crystal & symmetry & case & experimental value & functional & remark & result \\
\hline
InAlN2 & P3m1 & - & - & DFT (PBEsol) & - & V/N 13 Å³ per atom \\
PbLa$_{2}$GeO$_{6}$ & P4/mmm & - & - & MACE-MPA-0 (machine-learned potential) & - & V/N 15 Å³ per atom \\
In$_{3}$Ag & I4/mmm & -2% biaxial strain in the (001) plane & - & MACE-MPA-0 (machine-learned potential) & - & energy difference ΔE with respect to the unstrained lattice 2.444 meV/atom; mean in-plane stress (negative in compression) -0.802 GPa \\
hafnium nitride & P6$_{3}$/mmc & - & - & r2SCAN meta-GGA & - & DOS within ~0.2 eV of E$_{F}$ 0.248 states/eV per atom \\
ordered In$_{0.25}$Ga$_{0.25}$Al$_{0.5}$Sb & Pmm2 & - & - & revPBE & - & ΔE$_{f}$ -0.2 eV/atom \\
Al$_{2}$In$_{5}$P$_{5}$Sb$_{2}$ & R3m & - & - & PET-OMat-S (machine-learned potential) & - & lowest zone-centre optic mode frequency (negative when imaginary) 25.70 cm-1 \\
Al$_{2}$ScLaO$_{6}$ & I$\bar{4}$2m & - & - & DFT (PBEsol) & - & hole conductivity effective mass (directional harmonic mean) 1.008 m_0 \\
wurtzite boron phosphide & - & +1% biaxial strain in the (0001) plane, other dimensions held & unstrained BP (zincblende, F-43m): electron mass = 0.67 m_e (300 K) & DFT-LDA & - & electron band mass 0.33 m_0 \\
L10 PdMn & - & - & volume = 14.84 Å³/atom (diffraction) & RPBE & not the ground state & V/N 16 Å³ per atom \\
Cd3Zn2S5 & I4/mmm & on the lattice of Mg3Zn2S5 & - & DFT-LDA & doubtful & DOS within ~0.2 eV of E$_{F}$ 0.108 states/eV per atom \\
Mo2S2SeTe & P3m1 & -1% uniaxial strain along [11-20] & - & PBE+D3(BJ) & - & unit cell dimension a 3.255 Å; cell length c 12.63 Å; calculated density 6.668 g/cm3; ⟨d$_{NN}$⟩ 2.494 Å; shortest S–neighbor distance in the first coordination shell 2.419 Å; maximum first-shell S–neighbour separation r$_{max}$ 2.429 Å \\
Bi$_{2}$Th & P4/nmm & - & - & r2SCAN meta-GGA & doubtful & DOS within ~0.2 eV of E$_{F}$ 0.382 states/eV per atom \\